Simulation summary

With r2SCAN, we obtain for neutral V<sub>Zn</sub> in Y<sub>6</sub>RhZn (No. 12) (supercell size: 32 atoms) an average outward relaxation of the first-neighbor shell around the defect of -0.050 Å and a largest displacement magnitude among host-lattice atoms of 0.063 Å. Calculations on Fe<sub>2</sub>CoNi (No. 47) with BEEF-vdW yield a mean density of states in a window of roughly ±0.4 eV centred on E<sub>F</sub> of 1.053 states/eV per atom, a spin polarisation near the Fermi level of -43.34 % and a maximum local spin moment of 2.558 μB. With PBEsol, we obtain for In<sub>2</sub>O<sub>3</sub> (No. 12) an effective mass of electrons of 0.12 m_0. In the lab, In2O3 (cubic, Ia-3) shows an electron mass of 0.3 m_e. With HSE03+SOC, we obtain for a (101)-oriented surface of Mg<sub>3</sub>Au<sub>2</sub>In (No. 123) (film thickness 12.5 Å) a mean density of states in a window of roughly ±0.2 eV centred on E<sub>F</sub> of 0.311 states/eV per atom. Calculations on CaTlI<sub>3</sub> (No. 11) with rVV10 yield an effective mass of electrons of 0.57 m_0. Calculations on SrCaMg<sub>4</sub>Al<sub>4</sub>N<sub>8</sub> (No. 1) with LDA (remark: doubtful: it includes the strain energy of another functional's geometry) yield a formation energy per atom of -1.35 eV per atom. Calculations on the (100) surface of Pb7S3Se4 (C2/m) (8.6 Å film) with r2SCAN yield a conduction band minimum below the vacuum level of 3.91 eV. With r2SCAN, we obtain for a (10-10)-oriented surface of CaZnIn (No. 189) (film thickness 18.8 Å) a work function φ of 3.00 eV. Calculations on Ag substituting for Pd in PdP2 (Pa-3) (12.5% Ag) with r2SCAN yield a cell length a of 5.776 Å, a mean distance between the dopant and its 6 nearest neighbours of 2.493 Å and an atomic volume change ΔΩ/Ω<sub>0</sub> of 2.046 %. With LDA, we obtain for Ga substituting for Mg in MgTe (F-43m) (1 in 16) (remark: doubtful) a total magnetization of the cell of 0.499 μB and a maximum local spin moment of 0.097 μB. Calculations on neutral V<sub>F</sub> (site 5 of 6) in BaRh<sub>2</sub>F<sub>12</sub> (No. 2) (supercell size: 30 atoms) with HSE06+D3(BJ) yield a computed gap between the highest occupied and lowest unoccupied levels of 0.971 eV, a total magnetization of the cell of 7 μB and a maximum local spin moment of 1.128 μB. Calculations on Cu6HfZr2As6 (P-31m) with HSE06 (remark: doubtful: it includes the strain energy of another functional's geometry) yield a formation energy per atom of -0.61 eV per atom. With r2SCAN, we obtain for Hf<sub>3</sub>Ti<sub>2</sub>W<sub>3</sub>C<sub>4</sub> (No. 156) a mean density of states in a window of roughly ±0.4 eV centred on E<sub>F</sub> of 0.718 states/eV per atom. Calculations on a (010)-oriented surface of CaIrO<sub>4</sub> (No. 14) (film thickness 7.7 Å) with r2SCAN (remark: doubtful) yield a mean density of states in a window of roughly ±0.2 eV centred on E<sub>F</sub> of 0.198 states/eV per atom and a spin polarisation near the Fermi level of 60.00 %. With r²SCAN+rVV10, we obtain for Bi substituting for Ru in LaRuSbO6 (P312) (1 in 6) a substitution energy of 0.52 eV. Calculations on a (100)-oriented surface of Ta<sub>3</sub>WMo (No. 12) (film thickness 13.1 Å) with r²SCAN+SOC yield a work function φ of 3.93 eV. With r2SCAN, we obtain for a (100)-oriented surface of Cs<sub>2</sub>TlSb (No. 44) (film thickness 11.5 Å) a conduction band minimum below the vacuum level of 1.73 eV. With BEEF-vdW, we obtain for a (010)-oriented surface of Ca<sub>2</sub>CdSb<sub>2</sub> (No. 36) (film thickness 8.6 Å) (remark: doubtful: it includes the strain energy of another functional's geometry) a surface formation energy of 0.59 J m⁻². Calculations on YBiO<sub>3</sub> (No. 148) with MS1 yield a computed minimum direct energy gap of 2.907 eV. Experimentally, YBiO3 (defective fluorite-type cubic, Fm-3m) has a smallest direct gap of 3.6 eV (film, spectroscopic ellipsometry and optical transmission). Calculations on Fe3Al4 (C2/m) with r2SCAN yield a V/N of 13.4 A^3/atom. With r2SCAN, we obtain for a neutral Hf vacancy (next to 2 Al and 8 Ge) in Hf4AlGe7 (C2) (48-atom cell) a mean density of states in a window of roughly ±0.4 eV centred on E<sub>F</sub> of 0.258 states/eV per atom. With r2SCAN, we obtain for I<sub>S</sub> in LaAuSTe (No. 57) (sublattice concentration 1/8) a substitution energy of 1.52 eV. With AM05, we obtain for La<sub>2</sub>AgCu<sub>3</sub> (No. 69) a mean density of states in a window of roughly ±0.4 eV centred on E<sub>F</sub> of 0.683 states/eV per atom. Calculations on Sb<sub>Ti</sub> in Ti<sub>2</sub>Rh (No. 139) (25% Sb doping) with PBEsol yield a mean density of states in a window of roughly ±0.4 eV centred on E<sub>F</sub> of 0.754 states/eV per atom.